Compound  Space group  System  Theory  Remark  Result  lab value
hardystonite (Ca2ZnSi2O7)  -  -  DFT (r2SCAN)  -  density 3.42 g/cm³; cohesive energy 5.90 eV/atom  density 3.357 g/cm³ (hardystonite, X-ray)
Tl4Ca8FeTiTa10O39  P1, No. 1  -  DFT (r2SCAN)  the magnetic order is undecided  net moment 0.06 μB per atom  -
Zr3Re10N20  Pnnm, No. 58  -  DFT (r2SCAN)  -  calculated band gap 0.00 eV  -
SrY4Si3O13  P-6, No. 174  -  DFT (r2SCAN)  -  volume 12.5 Å³ per atom  -
SrLaInSeS3  Pmc21, No. 26  -  hybrid DFT (HSE06)  -  calculated band gap 2.44 eV  -
palmierite-type Ba3Nb2O8  -  -  r²SCAN+rVV10  -  energy of formation -3.21 eV per atom  -
NaGdMg2Mo6O16  P3m1  -  r²SCAN+U  -  shear modulus 70 GPa; Young's modulus 185 GPa  -
Sc2Zr5GeSe14  P-1  -  DFT (r2SCAN)  -  flatness of the equilibrium shape 8.6; elongation of the equilibrium shape 1.02  -
La7PmBi7O29(IO3)  P1, No. 1  -  DFT (r2SCAN)  -  shear modulus 39 GPa; Young's modulus 105 GPa  -
IrOs2O6  P42/mnm, No. 136  neutral V(O) center  DFT (r2SCAN)  -  change of the net moment by a vacancy 0.03 μB  -
CsGdRu4Si4  P4/mmm, No. 123  -  DFT (r2SCAN)  -  mean surface energy of the equilibrium shape 0.72 J/m²; share of the equilibrium shape on its main form of face 70 %; flatness of the equilibrium shape 4.43; elongation of the equilibrium shape 1; sphericity of the equilibrium shape 0.65; formation energy of a 5 nm particle -0.431 eV per atom  -
CsNa3C24  P-6m2, No. 187  -  DFT (r2SCAN)  -  volume 14.0 Å³ per atom  -
Rh3Se8  R-3  -  DFT (r2SCAN)  -  shear modulus 54 GPa; Young's modulus 135 GPa  -
InPO4  Imma, No. 74  -  r²SCAN+rVV10  -  net moment 0.00 μB per atom  -
TlInS2  R-3m  -  DFT (r2SCAN)  -  volume 24.2 Å³ per atom  volume 23.39 Å³/atom (diffraction)
NaBiS2  C2/c  -  r²SCAN+rVV10  -  volume 23.5 Å³ per atom  -